We ran DFT-PBEsol on Sr in Fm-3m and found that its atomic volume is 51.9 Å³/atom. Experimentally, it has a volume of 56.32 Å³/atom (diffraction). We ran DFT-PBE on rock-salt AgBr and found that its atomic volume is 24.9 Å³/atom. Experimentally, it has a volume of 24.07 Å³/atom (diffraction). When TiSi₃C₄ in P4̄m2 (biaxial ε_∥ = +2%, (001) plane) is calculated with PET-OMat-S (machine-learned potential), the atomic volume is 11.5 Å³/atom. When LaHg in R-3m is calculated with DFT-PBEsol, the atomic volume is 28.3 Å³/atom. When LaHg (Pm-3m) is measured, the volume is 28.85 Å³/atom (diffraction). We ran DFT-PBEsol on lonsdaleite Si and found that its atomic volume is 20.0 Å³/atom. Experimentally, Si (Fd-3m) has a volume of 20.02 Å³/atom (300 K, diffraction). We ran Stillinger-Weber (force field) on greenockite (CdS) and found that its atomic volume is 24.8 Å³/atom. In the lab, CdS (P63mc) shows a volume of 25.12 Å³/atom (diffraction). We ran DFT (LDA) on B₂NAs in P4̄m2 (under 6 GPa pressure) and found that its atomic volume is 9.0 Å³/atom. When La₂O₂Te in I4/mmm (biaxial ε_∥ = +3%, (001) plane) is calculated with DFT-PBEsol, the atomic volume is 22.3 Å³/atom. Measurements on unstrained La2O2Te (I4/mmm) find a volume of 22.13 Å³/atom (diffraction).